LiAgInAlO4 (P21/m, No. 11) | r2SCAN meta-GGA | calculated energy band gap 2.08 eV
La2WO6 (P212121, No. 19) | HSE06 hybrid DFT | calculated energy band gap 4.92 eV
Cs2Ta3IO12 (P4332, No. 212) | HSE06 hybrid DFT | calculated energy band gap 4.26 eV
2H-CuScO2 (P63/mmc) | HSE06 hybrid DFT | calculated energy band gap 3.70 eV [measured: CuScO2 (phase not stated): band gap 3.5 eV]
Sb2O3 (R-3c) | HSE06 hybrid DFT | calculated energy band gap 3.40 eV [measured: Sb2O3 (senarmontite, Fd-3m): band gap 4.2 eV]
Pm4NiO7 (C2/m) | HSE06 hybrid DFT (remark: 4f levels left out) | calculated energy band gap 2.88 eV
LiSr2Mg2AlN4 (P21/c, No. 14) | HSE06 hybrid DFT | calculated energy band gap 3.13 eV
PtIn (P4/mmm, No. 123) | r2SCAN meta-GGA | calculated energy band gap 0.00 eV
CaLaSi2 (Pmmn, No. 59) | r2SCAN meta-GGA | calculated energy band gap 0.00 eV
PrZnAsO (P4/nmm, No. 129) | HSE06 hybrid DFT (remark: 4f levels left out) | calculated energy band gap 1.52 eV [measured: band gap 1.9 eV (optical)]
NaSrSmO3 (Imm2, No. 44) | HSE06 hybrid DFT (remark: 4f levels left out) | calculated energy band gap 5.01 eV
ordered VSe0.75S0.25 (P-6m2, No. 187) | HSE06 hybrid DFT | calculated energy band gap 2.44 eV
MnSb2SiO6 (P-1, No. 2) | r2SCAN+U | calculated energy band gap 2.72 eV
Cu3AuS2 (R-3m, No. 166) | HSE06 hybrid DFT | calculated energy band gap 2.79 eV
ScGe4Te2 (P-3m1) | r2SCAN meta-GGA | calculated energy band gap 0.00 eV
NaLiAl3SbTe4 (P1, No. 1) | HSE06 hybrid DFT | calculated energy band gap 2.71 eV
Co3FeNb2O9 (P-3, No. 147) | HSE06 hybrid DFT | calculated energy band gap 1.79 eV
double perovskite Sr2AlTaO6 (Fm-3m) | r2SCAN meta-GGA | calculated energy band gap 4.18 eV
FrLaF4 (Pnma) | HSE06 hybrid DFT | calculated energy band gap 8.21 eV
MnPd4I (I4/mmm, No. 139) | r2SCAN meta-GGA | calculated energy band gap 0.00 eV
CdI2-type silicon disulfide | HSE06 hybrid DFT | calculated energy band gap 2.23 eV
Cs2PdSn4 (Ccce, No. 68) | r2SCAN+rVV10 | calculated energy band gap 0.00 eV
Li3AlVS4 (P21/m, No. 11) | HSE06 hybrid DFT | calculated energy band gap 3.37 eV
HfTa2C3 (P-3m1, No. 164) | r2SCAN meta-GGA | calculated energy band gap 0.00 eV
Cu2AlBTe4 (I-4, No. 82) | HSE06 hybrid DFT | calculated energy band gap 1.99 eV
beryllium silicate (R-3, No. 148) | DD-r2SCANH | calculated energy band gap 10.11 eV [measured: band gap 8.5 eV (single crystal, 300 K, estimate from VUV reflection and luminescence excitation spectra)]
LiPb3SiSe4Br3 (P-3, No. 147) | HSE06 hybrid DFT | calculated energy band gap 2.87 eV
lutetium(III) sulfide (R-3m, No. 166) | HSE06 hybrid DFT | calculated energy band gap 3.10 eV [measured: Lu2S3 (R-3c): band gap 3.2 eV]
AcWN3 (R3c, No. 161) | DD-RSH-CAM with spin-orbit coupling | calculated energy band gap 1.55 eV
Cd3Al2F12 (Ia-3d, No. 230) | r2SCAN+rVV10 | calculated energy band gap 5.26 eV
CoScCrO4 (Imma, No. 74) | HSE06 hybrid DFT | calculated energy band gap 3.62 eV
HfW2N4 (Pbcn, No. 60) | r2SCAN meta-GGA | calculated energy band gap 1.00 eV